First-principles data

As measured, TiO2 (I41/amd) has a volume of 11.17 Å³/atom (diffraction). HSE06 predicts that anatase TiO2 [I41/amd] has a volume of 11.3 Å³/atom.
PBEsol gives LaAlS3 [R-3c] (+3% uniaxial strain along [1-100]) a volume of 20.1 Å³/atom.
PBEsol predicts that Sn3PbO8 [Immm] has a volume of 12.7 Å³/atom.
EAM (force field) predicts that Co6PtPd [P4/mmm] (+1.2% uniaxial strain along [110]) has a volume of 12.1 Å³/atom.
HISS gives InGaMgO4 [R3m] a volume of 11.4 Å³/atom.
When IrSi (Pnma) is measured, the volume is 13.99 Å³/atom (diffraction). MACE-MPA-0 (machine-learned potential) predicts that IrSi [Pmmn] has a volume of 13.5 Å³/atom.
Measurements on P (Cmce) find a volume of 19.03 Å³/atom (293 K, diffraction). vdW-DF2 predicts that elemental phosphorus (P) [R-3m] has a volume of 29.6 Å³/atom.
MEAM (force field) gives CrCo7 [P4/mmm] (+1.5% biaxial strain in the (001) plane) a volume of 11.2 Å³/atom.
HSE06+D3(BJ) predicts that Hf4Se7Te [P3m1] has a volume of 24.2 Å³/atom.
r2SCAN+D3(BJ) gives Hf3PtSe8 [P-3m1] a volume of 24.2 Å³/atom.
r²SCAN gives cesium strontium bromide (CsSrBr3) [P4/mbm] a volume of 41.3 Å³/atom.
In the lab, unstrained TiCu2Al (Fm-3m) shows a volume of 13.66 Å³/atom (diffraction). MACE-MPA-0 (machine-learned potential) predicts that Heusler TiCu2Al (+1.2% biaxial strain in the (111) plane) has a volume of 14.0 Å³/atom.
HSE06 gives Ti2AuNiCu2In2 [P-4m2] a volume of 15.5 Å³/atom.
PET-MAD-S 1.6 (machine-learned potential) predicts that Zn2Hg2SSe3 [P3m1] (+1.6% biaxial strain in the (0001) plane) has a volume of 25.7 Å³/atom.
HSE06 gives HfTiNbSn [P4mm] (+1.6% biaxial strain in the (001) plane) a volume of 19.8 Å³/atom.
HSE06 gives Cu2ZnGaTe4 [I-4] (-1% uniaxial strain along [100]) a volume of 27.2 Å³/atom.
PET-MAD-S 1.6 (machine-learned potential) gives Ag2SnSbSe4 [P2/m] (-3.6% biaxial strain in the (001) plane) a volume of 22.8 Å³/atom.
HSE06 predicts that Hf4Rh4Sb3As [P-43m] has a volume of 19.7 Å³/atom.
r²SCAN gives CdZn2HgSe4 [I-4] a volume of 25.7 Å³/atom.
PBEsol predicts that Ag2AuSb4 [C2/m] (-0.5% biaxial strain in the (001) plane) has a volume of 24.1 Å³/atom.
PET-OMAD-S (machine-learned potential) gives Pb2SiGe2 [Cm] a volume of 28.5 Å³/atom.
PET-OMat-S (machine-learned potential) predicts that 211 MAX phase vanadium aluminium carbide has a volume of 12.0 Å³/atom.
When Sb2S3 (Pnma) is measured, the volume is 24.30 Å³/atom (diffraction). r2SCANh predicts that diantimony trisulfide (Sb2S3) [R-3c] (remark: doubtful: it relaxed to a cell whose proportions differ from the given one's by over 8%) has a volume of 28.4 Å³/atom.
LDA gives IrAgCu2 [P2/m] a volume of 13.1 Å³/atom.